DFT results

| Formula | Symmetry | Case | Functional | Remark | Result | experiment |
|---|---|---|---|---|---|---|
| MoO₄Sr(001) surface | P2₁/c | 3.5 Å film | r²SCAN+rVV10 | - | computed VBM–CBM gap 4.84 eV | - |
| Al₂MnO₈W | Cmmm | Ga_Al defect, 1 in 4 | r²SCAN+rVV10 | - | computed width of the largest electronic gap close to EF 1.067 eV; computed highest occupied to lowest unoccupied eigenvalue gap 1.067 eV | - |
| MoPd₂ | R3̄m | - | BLYP | - | computed VBM–CBM gap 0.00 eV | - |
| ScGe2TaO8 | I-4 | neutral Ta-on-Ge antisite (site 1 of 2), 24-atom cell, from the pure elements | PBEsol | - | ΔEf -2.08 eV | - |
| CdSnPSb | Cc | - | LDA | - | GH 25.79 GPa; modulus of elasticity (Hill average) 66.92 GPa; isotropic Poisson ratio (VRH) 0.297 | - |
| Cs₂F₆V | Fm3̄m | Fe_V defect, 1 in 4 | r²SCAN+rVV10 | doubtful: the run may have ended in a false, metastable or unconverged electronic or spin state | substitutional energy 2.95 eV | - |
| ilmenite-type MgGeO3 | R-3 | Ru substituting for Ge, 12.5% Ru | HSE06 | - | computed width of the largest electronic gap close to EF 2.322 eV; computed highest occupied to lowest unoccupied eigenvalue gap 2.322 eV; net magnetic moment of the simulation cell (spin only) 2 μ_B; largest on-site spin moment 1.613 μ_B | undoped MgGeO3 (Pbca): optical gap 5.68 eV (polycrystal, 295 K, diffuse reflectance) |
| AlGa₂Sb₃ | Pmm2 | In_Ga defect (site 2 of 3), 1 in 8 | MACE-MPA-0+D3(BJ) (machine-learned potential) | - | substitutional energy 0.21 eV | - |
| GeC3 | P-4m2 | - | PBEsol | doubtful: the cell and its end members may not have kept one structure | mixing enthalpy (reference states: C and Ge, both in space group Fd3̄m) 835.8 meV per atom | - |
| CoSi₃Sm | Fmm2 | - | PBEsol | - | N(E) within ~0.4 eV of EF 1.572 states/eV per atom; largest on-site spin moment 5.419 μ_B | - |
| AuMgPdPt | Pmmm | V_Au⁰ defect, 32-atom cell | HISS | - | N(E) within ~0.4 eV of EF 0.329 states/eV per atom | - |
| AlC₂Mn₄Sn(112̄0) surface | P6̄m2 | 5.9 Å film | PBEsol | not the ground state | average nearest-neighbor distance 2.077 Å; slab thickness between the outermost nuclei 5.308 Å; closest atom–atom distance 1.861 Å | - |
| BaPd2Al5 | Immm | (010) surface, 18.3 Å film | BEEF-vdW | - | work function φ 3.62 eV | - |
| Ag₇Cu₂(0001) surface | R3̄ | 13.6 Å film | PBEsol | - | N(E) within ~0.2 eV of EF 0.299 states/eV per atom | - |
| S₈Sn₂TiV | P2/m | sheet, 2 layers | r²SCAN | - | net spin moment 0.08 μB/atom | - |
| AlIn₃N₈Si₂Zn₂ | C2 | - | r²SCAN | - | energy of mixing ΔE_mix (reference states: ZnAl₂SiN₄ and ZnIn₂SiN₄, both in space group I4̄2m) 14.08 meV per atom | - |
| TaMoSi | - | (010) film, about 12 Å thick ({100} on the underlying tetragonal axes) | r²SCAN | - | N(E) within ~0.2 eV of EF 0.748 states/eV per atom | - |
| Y8SnSb3Te4 | R-3m | neutral Sb vacancy, 32-atom cell, from the pure elements | r²SCAN+SOC | doubtful: it includes the strain energy of another functional's geometry | ΔEf 4.01 eV | - |
| Ca₂Mg₃Zn | R3̄m | Sn_Zn defect, 1 in 4 | mBEEF | doubtful: it includes the strain energy of another functional's geometry | substitutional energy -1.06 eV | - |
| Sc3ZnAl2 | P4/mmm | (110) surface, 4.6 Å film | vdW-DF3-opt2 | doubtful: it includes the strain energy of another functional's geometry | surface energy σ 1.48 J m⁻² | - |
| As₂Sr₃(010) surface | Immm | 11.9 Å film | PBEsol | - | CBM depth below vacuum 2.81 eV | - |
| GaSb | - | Mn_Ga defect, 1 in 16 | HSE06 | doubtful | net magnetic moment of the simulation cell (spin only) 4 μ_B | - |
| Mn₄NbZr | F4̄3m | Mn_Zr⁰ defect, 24-atom cell | PBEsol+DMFT | - | largest local d moment surviving at long times in the paramagnet 3.383 μ_B; maximum short-time (τ = 0) d-shell moment 3.588 μ_B | - |
| Cd₈S₅SeTe₂ | Pmm2 | Se_Te⁰ defect, 32-atom cell | r²SCAN+D4 | - | computed width of the largest electronic gap close to EF 0.896 eV; computed highest occupied to lowest unoccupied eigenvalue gap 0.896 eV | - |